DFT results

When SiP (Cmc21) is measured, the band gap is 1.71 eV. tetragonal SiP (space group #87) was studied in G0W0@r2SCAN, where its least direct gap by G0W0 from r2SCAN equals 1.98 eV and its excess of the least direct gap over the band gap by G0W0 from r2SCAN equals 0.23 eV.